Computed values

We ran WC on Ga3P2Sb (space group P-4m2) and found that its calculated minimum direct band gap is 0.428 eV. In the lab, Ga3P2Sb (alloy, F-43m) shows a band gap of 1.7 eV (film, spectroscopic ellipsometry).

We ran DD-r2SCANH on chalcopyrite MgP2Si (-2% axial strain in the [110] direction) and found that its calculated minimum direct band gap is 2.322 eV. Experiment gives unstrained MgP2Si (chalcopyrite, I-42d) a band gap of 2.03 eV (298 K, pseudodirect, E perpendicular to c, photoconductivity).

We ran DFT-HSE06 on CaO2Sn (space group Pmmn) and found that its calculated minimum direct band gap is 1.329 eV.

When Br3Co (space group C2/m) (in the RhBr3 lattice) is calculated with PBE0, the calculated minimum direct band gap is 3.320 eV.

When ordered ZnSe0.5Te0.5 (space group Pmn2_1) is calculated with MN12-SX, the calculated minimum direct band gap is 1.878 eV. In experiments on ZnSe0.5Te0.5 (alloy, F-43m), the band gap is 2.12 eV.

When OSn (space group Pmn2_1) (+1% (001) biaxial strain) is calculated with DFT-HSE06, the calculated minimum direct band gap is 2.892 eV. Experimentally, unstrained OSn (P4/nmm) has a smallest direct gap of 2.27 eV.

When cubic BaO3Zr (space group Pm-3m) is calculated with DFT (LDA), the calculated minimum direct band gap is 3.349 eV. Experimentally, it has a smallest direct gap of 5.3 eV (cubic perovskite, Gamma-Gamma).

We ran DFT-HSE06 on tetragonal PdO (space group P42/mmc) and found that its calculated minimum direct band gap is 0.904 eV. In the lab, it shows a band gap of 1.0 eV.

When ordered AlP0.75As0.25 (space group Amm2) is calculated with DFT-HSE06, the calculated minimum direct band gap is 2.150 eV.

When Ba2GeO4 (space group I4/mmm) is calculated with r2SCAN+D3(BJ), the calculated minimum direct band gap is 3.658 eV.

When Na2CsNbO4 (space group I-42m) (-2% biaxial strain in the (001) plane) is calculated with r2SCAN+D3(BJ), the calculated minimum direct band gap is 4.580 eV.

When ordered MgSe0.5Te0.5 (space group I-42d) (-1.5% (100) biaxial strain) is calculated with HSE03, the calculated minimum direct band gap is 3.039 eV.

We ran HISS on In2AlGaSe4 (space group I-42m) and found that its calculated minimum direct band gap is 0.486 eV.

When GaGeNa (space group P6_3/mmc) is calculated with DFT-HSE06, the calculated minimum direct band gap is 0.976 eV.

We ran r2SCAN+SOC on KMgCuSe2 (space group P2/c) (at 4 GPa) and found that its calculated minimum direct band gap is 2.167 eV.

When CaHfO3 (space group R3c) is calculated with DFT (LDA), the calculated minimum direct band gap is 4.755 eV.

When AgH4MoNS4 (space group I-4) is calculated with HSE06+D3, the calculated minimum direct band gap is 2.432 eV.

When Ba3SSe2 (space group P-3m1) is calculated with r2SCANh, the calculated minimum direct band gap is 3.160 eV.

We ran DFT (LDA) on rock-salt InN (space group Fm-3m) (-0.5% uniaxial strain along [111]) and found that its calculated minimum direct band gap is 0.993 eV. As measured, unstrained InN (P63mc) has a band gap of 0.7 eV (300 K, direct).

When Ge2Si (space group P3m1) (-0.75% (0001) biaxial strain) is calculated with DFT-PBEsol, the calculated minimum direct band gap is 0.767 eV.

When In2MgSe6Zn2 (space group P1) (ε_biax = +2% in the (100) plane, all other strains zero) is calculated with revPBE0, the calculated minimum direct band gap is 2.626 eV.

We ran DFT-HSE06 on BaLa2Se5Zn (space group I4/mcm) (in the BaLa2ZnS5 lattice) and found that its calculated minimum direct band gap is 1.449 eV.

We ran SCAN on CuPSSi (space group R3m) (in the CuSiAsS lattice) and found that its calculated minimum direct band gap is 0.698 eV.

When PdMgF6 (space group R-3) is calculated with GW (G₀W₀@r2SCAN), the calculated minimum direct band gap is 5.525 eV.